{"compound": "SSe3Sn2", "space_group": "Pc, No. 7", "system": "isolated sheet, 1 layer", "method": "rev-vdW-DF2", "remark": "doubtful", "IP [eV]": 6.21}
{"compound": "3R-MoS2", "space_group": "R3m", "system": "sheet, 3 layers", "method": "r2SCAN+D3(BJ)", "remark": "doubtful", "IP [eV]": 5.44, "expt.": "MoS2 (2H monolayer, P63/mmc): ionisation energy = 6.02 eV (monolayer, UPS)"}
{"compound": "C2SiSn", "space_group": "R3m, No. 160", "system": "(11-20) facet, 5.0 Å film", "method": "GGA-PBE", "IP [eV]": 4.79}
{"compound": "Cd2SSe", "space_group": "P3m1, No. 156", "system": "(11-20) facet, 4.2 Å film", "method": "r2SCAN meta-GGA", "IP [eV]": 6.28}
{"compound": "Ga3PSb2", "space_group": "I-4m2, No. 119", "system": "(100) facet, 8.5 Å film", "method": "PBEsol+D3", "IP [eV]": 4.61}
{"compound": "MoSe4W", "space_group": "Pm, No. 6", "system": "isolated sheet, 2 layers", "method": "PBE+D3(BJ)", "remark": "doubtful", "IP [eV]": 5.00}
{"compound": "anatase-type tin(IV) oxide", "space_group": "I4_1/amd, No. 141", "system": "(110) facet, 7.1 Å film", "method": "HSE06@PBE", "IP [eV]": 8.13, "expt.": "SnO2 (rutile, P42/mnm): ionisation energy = 8.5 eV"}
{"compound": "Ag2BrCl4Cu3", "space_group": "R3m, No. 160", "system": "(11-20) facet, 5.9 Å film", "method": "DFT-LDA", "IP [eV]": 5.81}
{"compound": "NiIBr", "system": "sheet", "method": "HSE06 hybrid DFT", "remark": "doubtful", "IP [eV]": 6.03}
{"compound": "O2S3SeTiZr", "system": "isolated sheet", "method": "DFT-LDA", "remark": "doubtful", "IP [eV]": 5.40}
{"compound": "Sb2SeTe2", "space_group": "R3m", "system": "sheet, 1 layer", "method": "PBE+D3(BJ)+SOC", "remark": "doubtful", "IP [eV]": 5.33}
{"compound": "romarchite (tin(II) oxide)", "system": "isolated sheet, 3 layers", "method": "rVV10", "IP [eV]": 4.48, "expt.": "SnO (P4/nmm): ionisation energy = 4.65 eV (film, p-type, measured in air, photoelectron spectroscopy in air)"}
{"compound": "MgO2Zn", "space_group": "P3m1, No. 156", "system": "(11-20) facet, 6.5 Å film", "method": "r2SCAN+rVV10", "IP [eV]": 5.92}
{"compound": "SSeSn2", "space_group": "Pmc2_1, No. 26", "system": "isolated sheet, 1 layer", "method": "HSE06@PBE", "IP [eV]": 4.73}
{"compound": "rutile (titanium(IV) oxide)", "system": "(001) facet, 7.4 Å film", "method": "HSE06 hybrid DFT", "IP [eV]": 6.64, "expt.": "ionisation energy = 7.36 eV (single crystal, (001) face, photoelectron spectroscopy)"}
{"compound": "hafnium zirconate", "space_group": "P2_1/m, No. 11", "system": "(010) facet, 5.4 Å film", "method": "DFT-LDA", "IP [eV]": 6.12}